According to r²SCAN, BaAlBSnO<sub>6</sub> (#146) (remark: doubtful) has a directional harmonic mean hole mass ⟨1/m<sub>h</sub>*⟩⁻¹ of 3.509 m0. At the r²SCAN level, PdB (#63) shows a density of 9.318 g/cm3, a mean nearest-neighbor separation of 2.016 Å, a lattice parameter a of 3.467 Å, a b-axis length of 7.701 Å, a unit-cell edge length c of 3.130 Å and a mean bond length between the Pd site and its 7 nearest neighbours of 2.404 Å. At the r²SCAN level, TeSe<sub>2</sub> (#65) shows a DOS within ~0.2 eV of E<sub>F</sub> of 0.611 states/eV per atom and a mean magnitude of the group velocity on the Fermi surface of 4.168 10⁵ m/s. At the LDA level, CdZn3Te4 (P-4m2) shows an average volume per atom of 29.3 Å³ per atom. At the HISS+SOC level, kesterite Cu<sub>2</sub>ZnGeTe<sub>4</sub> (-1% [100] uniaxial strain) shows an average volume per atom of 27.1 Å³ per atom. According to GGA-PBEsol, Nb4AsP3 (Pmm2) (-4.5% biaxial strain in the (001) plane) has a lowest q = 0 optical phonon frequency ν<sub>opt</sub> (minus sign if imaginary) of 73.95 cm-1. According to GGA-PBEsol, HfNbCGa (#186) has an incompressibility of 173 GPa. At the PET-MAD-S 1.6 (machine-learned potential) level, Ca<sub>2</sub>Pt<sub>2</sub>Ga (#71) (remark: without LO-TO splitting) shows a highest-frequency Γ mode without LO–TO splitting of 217 cm-1. According to GGA-PBEsol, Nb<sub>2</sub>CSi (#25) (remark: without LO-TO splitting) has a highest-frequency Γ mode without LO–TO splitting of 600 cm-1. At the HSE level, TaMoC2 (P-6) shows a theoretical energy band gap of 0.00 eV. According to GGA-PBEsol, Ca<sub>2</sub>ZnY (#99) has an incompressibility of 30 GPa. At the GGA-PBEsol level, BaZn2AlGe (Imm2) shows an aggregate compressional wave velocity V<sub>P</sub> of 4.414 km/s, a transverse acoustic velocity v<sub>T</sub> in polycrystalline form of 2.645 km/s and an elastic Debye temperature θ<sub>D</sub> of 315.4 K. At the WC level, LaPt<sub>2</sub>AgSi<sub>2</sub> (#164) shows a DOS within ~0.2 eV of E<sub>F</sub> of 0.561 states/eV per atom. According to LDA, CaGeTe<sub>2</sub> (#123) has a directional harmonic mean hole mass ⟨1/m<sub>h</sub>*⟩⁻¹ of 0.113 m0, a VRH shear modulus G of 30.41 GPa, a modulus of elasticity (Hill average) of 76.65 GPa, an elastic stiffness constant C<sub>11</sub> of 95.67 GPa and an elastic stiffness constant C<sub>12</sub> of 51.65 GPa. According to PET-OMat-S (machine-learned potential), CaNi<sub>3</sub>ZnAl (#10) (-1.5% [100] uniaxial strain) (remark: without LO-TO splitting) has a highest-frequency Γ mode without LO–TO splitting of 370 cm-1. According to r²SCAN, MgTlAs (#129) has a lowest q = 0 optical phonon frequency ν<sub>opt</sub> (minus sign if imaginary) of 44.00 cm-1. At the r²SCAN level, VW<sub>3</sub> (#123) shows a phonon-limited in-plane resistivity ρ<sub>ab</sub> at room temperature of 4.382 μΩ cm, a phonon-limited electrical resistivity ρ<sub>c</sub> at room temperature of 4.350 μΩ cm, an electron-phonon interaction constant lambda of 0.157 and a mean free path of electrons at room temperature of 25.68 nm. According to GGA-PBEsol, ZnZr<sub>6</sub>Sn (#187) (remark: without LO-TO splitting) has a highest-frequency Γ mode without LO–TO splitting of 220 cm-1. According to TM, YGeTe (P4/nmm) has a theoretical energy band gap of 0.00 eV. At the HSE level, Al<sub>5</sub>PAsSb<sub>3</sub> (#44) shows a theoretical energy band gap of 1.58 eV. According to r²SCAN, CsCdYF<sub>6</sub> (#149) has a formation enthalpy of -3.42 eV/atom. According to rev-vdW-DF2, Ti<sub>2</sub>Pt<sub>2</sub>GeSn (#160) has a directional harmonic mean hole mass ⟨1/m<sub>h</sub>*⟩⁻¹ of 0.744 m0. At the r²SCAN level, CaTlSbBr<sub>2</sub>Cl<sub>4</sub> (#5) shows an average volume per atom of 34.1 Å³ per atom. At the r²SCAN level, Sr<sub>3</sub>As<sub>2</sub> (strontium arsenide) (#164) (remark: doubtful: it relaxed to a cell whose proportions differ from the given one's by over 8%; without LO-TO splitting) shows a highest-frequency Γ mode without LO–TO splitting of 166 cm-1. According to AM05, Ga<sub>3</sub>AlAsSb<sub>2</sub>P (#6) (remark: doubtful) has an electron effective mass of 0.06 m0. According to r²SCAN, Cu<sub>2</sub>SnSiS<sub>4</sub> (#121) has a formation enthalpy of -0.48 eV/atom. At the DD-PBE0 level, Li3MoO3F3 (R3) shows a theoretical lowest direct band-gap energy E<sub>dir</sub> of 7.687 eV. According to GGA-PBEsol, wurtzite CdTe (P63mc) has a theoretical energy band gap of 0.68 eV. In experiments on CdTe (P63mc), the band gap is 1.47 eV (film, UV-Vis absorption). At the r²SCAN level, Ti<sub>3</sub>Zn<sub>2</sub>Al (#10) shows a DOS within ~0.4 eV of E<sub>F</sub> of 0.879 states/eV per atom and a largest normal-mode wavenumber at the simulation cell's Brillouin-zone center of 353.3 cm-1. According to GGA-PBEsol, AgCd2GaS4 (I-42m) (remark: doubtful) has an ε<sub>s</sub> of 10.1. According to r²SCAN+D3(BJ), BiSbSTeSe (#8) (+2% biaxial strain in (100), no Poisson relaxation) has a theoretical lowest direct band-gap energy E<sub>dir</sub> of 0.501 eV. According to PET-OMat-S (machine-learned potential), Ta<sub>4</sub>N<sub>3</sub> (#139) (remark: without LO-TO splitting) has a highest-frequency Γ mode without LO–TO splitting of 625 cm-1.